Calculated properties

CsRbSr2P2 (P4mm) | DFT-LDA | volume: 35.2 Å³ per atom
Sr2LaSbO6 (C2/m) | DFT (PBEsol) | volume: 15.0 Å³ per atom
Al2SiSe (I-42d) | DFT (PBEsol) | volume: 23.3 Å³ per atom
TiNb3Cu2Al6 (R3m) | r2SCAN+D3(BJ)-ATM | volume: 14.9 Å³ per atom
TiPd2Sb (P4/mmm) | DFT-LDA | volume: 16.0 Å³ per atom
MgCaZn3O5 (Imm2) | rVV10 | volume: 13.4 Å³ per atom
FrRb2Ag3P2 (R-3m) | rMS-RPBEl | volume: 31.7 Å³ per atom
YRhTe (F-43m) | DFT (PBEsol) | volume: 22.3 Å³ per atom
InBiO4 (P2/c) | PET-OMat-S+D3(BJ) (machine-learned potential) | volume: 13.4 Å³ per atom
La3In2Ge (P-3m1) | optPBE-vdW | volume: 29.6 Å³ per atom
Sn2TiTe6 (R-3) | r2SCAN+rVV10 | volume: 30.6 Å³ per atom
InGa3As2Sb2 (Amm2), at 8 GPa | PET-OMAD-S (machine-learned potential) | volume: 24.0 Å³ per atom
rock-salt SrO (Fm-3m) | rev-vdW-DF2 | volume: 17.5 Å³ per atom; vs experiment: volume 14.99 Å³/atom (diffraction)
AuAg2In (P4/mmm) | MS0 | volume: 17.8 Å³ per atom
RbNaPtC2 (P3m1) | HSE06 hybrid DFT | volume: 23.5 Å³ per atom
In3Al2P4As (Imm2) | r2SCAN meta-GGA | volume: 24.0 Å³ per atom
ScPO3 (R3m) | r2SCAN meta-GGA | volume: 14.2 Å³ per atom
Na2LiCe3S6 (C2/m) | HSE06 hybrid DFT | volume: 24.2 Å³ per atom
MgZnCdHgSe4 (I-4) | MACE-MPA-0 (machine-learned potential) | volume: 27.9 Å³ per atom
VRhSb (F-43m) | HSE06 hybrid DFT | volume: 18.7 Å³ per atom
TaTiC2 (P4/mmm) | HSE06 hybrid DFT | volume: 10.5 Å³ per atom
MgGa4P4S (R3m) | DFT (PBEsol) | volume: 20.6 Å³ per atom
SrO2 (Cmcm) | MACE-MPA-0 (machine-learned potential) (remark: doubtful: it relaxed to a cell whose proportions differ from the given one's by over 8%) | volume: 17.5 Å³ per atom; vs experiment: SrO2 (I4/mmm): volume 13.76 Å³/atom (diffraction)
GaBAs2 (P3m1), +2.4% biaxial strain in the (0001) plane | SCAN | volume: 18.7 Å³ per atom